compound, symmetry, system, theory, remark, result, expt.
TlCaSbCl6, P312, -, DFT-HSE06, -, calculated bandgap 3.88 eV, -
Nb3VFe4Sb4, P-43m, -, PET-OMat-S (machine-learned potential), -, mean atomic volume 17.4 Å³/atom, -
BaGeTeO6, P-6c2, -, r2SCAN+D3(BJ)-ATM, -, heat of formation -2.00 eV/atom, -
AlScYMg, F-43m, -, DFT-PBEsol, -, heat of formation -0.29 eV/atom, -
AlPd6Mo, P4/mmm, -, r2SCAN+rVV10, -, calculated bandgap 0.00 eV, -
YGe2, P6/mmm, constrained to the YSi2 lattice, DFT-HSE06, -, electronic DOS in a window of about ±0.2 eV centered on the Fermi energy 0.511 states/eV per atom; avg. Fermi velocity v_F 7.214 10⁵ m/s, -
H4FeO2Br2, C2/m, -, DFT-r2SCAN, "doubtful: the run may have ended in a false, metastable or unconverged electronic or spin state; without LO-TO splitting", maximum zone-center phonon frequency (no LO-TO splitting) 3615 cm⁻¹, -
RbCs3Br4, Cmmm, +1% axial strain in the [001] direction, DFT-PBEsol, -, static k value 5.8, -
Ca3At2I4, P-1, -, r2SCAN+D3(BJ), -, heat of formation -2.04 eV/atom, -
SnInZn6, P-6m2, -, DFT-r2SCAN, -, heat of formation 0.19 eV/atom, -
copper germanium sulfide, Imm2, "under uniaxial strain of -2.25% in the [010] direction, other dimensions fixed", DFT-PBEsol, -, electronic DOS in a window of about ±0.2 eV centered on the Fermi energy 0.102 states/eV per atom; E_strained − E_unstrained 4.342 meV atom⁻¹; uniaxial stress σ (positive in tension) -3.470 GPa, -
Ag2Zn2In2Se3S3, P1, -, DFT-r2SCAN, -, heat of formation -0.66 eV/atom, -
lithium hydrosulfide, Ama2, -, DFT-HSE06, -, cell length a 6.122 angstrom; b-axis length 5.576 angstrom; unit-cell edge length c 5.544 angstrom; theoretical density 1.404 g/cm³; avg. NN distance r_NN 1.724 angstrom; mean S NN distance 1.343 angstrom, "a = 6.157, b = 5.618, c = 5.515 Å (diffraction, on the paper's own axes); LiSH (P42/mmc): density 1.38 g/cm³"
AlPd2Mg2, Immm, -, DFT-HSE06, without LO-TO splitting, maximum zone-center phonon frequency (no LO-TO splitting) 372 cm⁻¹, -
Na2ThBrCl5, Cm, -, PET-OMat-S+D3(BJ) (machine-learned potential), -, bulk modulus 12 GPa, -
Zn2PtSi, P63/mmc, -, DFT-HSE06, without LO-TO splitting, maximum zone-center phonon frequency (no LO-TO splitting) 334 cm⁻¹, -